Computed values

compound	space group	method	remark	result	measured
Pt2TmLi7	P6/mmm, no. 191	r²SCAN	-	average volume per atom 17.2 Å³/atom	-
FeGe2	Fm-3m	r²SCAN	-	formation energy per atom 0.21 eV per atom	-
Al4Zr2C5	R-3m, no. 166	PBE	-	average volume per atom 12.1 Å³/atom	Al4Zr2C5 (R3m): volume 11.86 Å³/atom (diffraction)
HgTlF3	Pm-3m, no. 221	DD-r2SCANH with spin-orbit coupling	-	difference between the lowest direct and fundamental band gaps (E_dir − Eg) in DD-r2SCANH 1.23 eV	-
Na2KBN2	I4/mmm, no. 139	r2SCANh	-	calculated minimum direct energy gap 3.52 eV; D_calc 2.28 g/cm³; energy relative to competing phases -37 meV per atom	-
CaCO3·6H2O	C2/c, no. 15	r2SCAN+rVV10	-	total magnetic moment per atom 0.00 μB/atom	-
K3NiF6	I4/m	r2SCAN+U	the magnetic order is undecided	total magnetic moment per atom 0.10 μB/atom	-
Hg3MnO2F6	R-3m	r2SCAN+U+rVV10	-	formation energy per atom -1.72 eV per atom	-
Na6SbSI	F-43m, no. 216	r2SCAN+rVV10	-	average volume per atom 29.0 Å³/atom	-
CoF3	Ibam, no. 72	a study of an altermagnet's splitting in HSE06 (with r2SCAN+U's k-mesh correction)	-	mean altermagnetic spin-splitting energy calculated with the HSE06 hybrid functional 0.075 eV	-
KMgBe3N3	P-31m	r2SCAN+rVV10	-	shear elastic modulus 69 GPa; E-modulus 171 GPa	-
KPt2Cu3	P6/mmm	r²SCAN	-	D_calc 10.12 g/cm³; cohesion energy 3.96 eV per atom; N(EF) 0.67 per eV per atom	-
Al3Pt2NiSc3	P-62m, no. 189	r²SCAN	-	total magnetic moment per atom 0.00 μB/atom	-
Be7Cu2Te8	Imm2, no. 44	r²SCAN	-	formation energy per atom -0.29 eV per atom	-
W3Ti5B4N4	Pmm2, no. 25	r²SCAN	-	D_calc 9.26 g/cm³; energy relative to competing phases 38 meV per atom; cohesion energy 6.94 eV per atom; N(EF) 0.27 per eV per atom	-
GdB12	Fm-3m	r²SCAN	-	D_calc 4.50 g/cm³; energy relative to competing phases 13 meV per atom; cohesion energy 6.28 eV per atom; N(EF) 0.08 per eV per atom	density 4.475 g/cm³ (cubic, theoretical density)